Relaxed structures from a DFT study of GaN (P63mc) with In on 2.78% of the Ga sites (1.2×10²¹ cm⁻³); periodic array of neutral dopants, at the undoped r2SCAN lattice

They can include metastable forms, forms that only their symmetry keeps from distorting, and reference structures, such as a clean host or a free molecule. Many lattices were held, and may come from another functional.

A doped cell (35 Ga, 1 In and 36 N atoms), relaxed in r2SCAN on the undoped crystal's lattice:
72
Lattice="4.7758 -8.2719 0 -4.7758 -8.2719 0 0 0 -10.3689" pbc="T T T"
Ga 0.001 -14.706 -10.354
Ga -1.599 -11.943 -10.366
Ga 1.602 -11.943 -10.366
Ga -3.182 -9.202 -10.366
Ga 3.184 -9.202 -10.366
Ga -1.581 -6.43 -10.366
Ga 1.584 -6.43 -10.366
Ga 0.002 -3.677 -10.367
N 0 -14.706 -8.39
N -1.603 -11.943 -8.422
N 1.604 -11.944 -8.422
N -3.185 -9.204 -8.422
N 0.001 -9.192 -8.415
N 3.185 -9.205 -8.422
N -1.581 -6.427 -8.423
N 1.582 -6.427 -8.422
N 0.001 -3.677 -8.413
Ga 0 -12.842 -7.802
Ga -1.592 -10.11 -7.775
Ga 1.593 -10.111 -7.775
Ga -3.162 -7.365 -7.802
Ga 0 -7.353 -7.775
Ga 3.162 -7.367 -7.801
Ga -1.59 -4.595 -7.774
Ga 1.592 -4.596 -7.774
Ga 0.001 -1.84 -7.774
N 0 -12.73 -5.873
N -3.066 -7.421 -5.872
N 3.065 -7.422 -5.872
N -1.59 -10.108 -5.826
N 1.59 -10.109 -5.826
N 0 -7.357 -5.826
N -1.594 -4.597 -5.818
N 1.595 -4.597 -5.819
N 0 -1.836 -5.818
In 0 -14.706 -5.176
Ga -1.6 -11.924 -5.183
Ga 1.601 -11.924 -5.182
Ga -3.168 -9.21 -5.182
Ga 0 -9.192 -5.191
Ga 3.167 -9.211 -5.182
Ga -1.568 -6.439 -5.183
Ga 1.567 -6.44 -5.183
Ga 0 -3.677 -5.186
N -1.587 -11.951 -3.227
N 1.591 -11.951 -3.227
N -3.183 -9.188 -3.226
N 0.001 -9.192 -3.236
N 3.185 -9.188 -3.226
N -1.594 -6.436 -3.227
N 1.596 -6.436 -3.227
N 0.001 -3.677 -3.234
N 0.002 -14.706 -3.069
Ga -1.589 -10.11 -2.593
Ga 1.591 -10.11 -2.593
Ga 0.001 -7.356 -2.593
Ga -1.59 -4.596 -2.593
Ga 1.593 -4.596 -2.593
Ga 0.001 -1.839 -2.593
Ga 0.002 -12.85 -2.547
Ga -3.167 -7.362 -2.546
Ga 3.17 -7.362 -2.547
N 0.002 -12.858 -0.603
N -1.589 -10.11 -0.643
N 1.591 -10.11 -0.643
N -3.174 -7.359 -0.603
N 0.001 -7.356 -0.643
N 3.176 -7.358 -0.603
N -1.588 -4.595 -0.642
N 1.591 -4.595 -0.642
N 0.001 -1.841 -0.642
Ga 0.001 -9.192 0.001
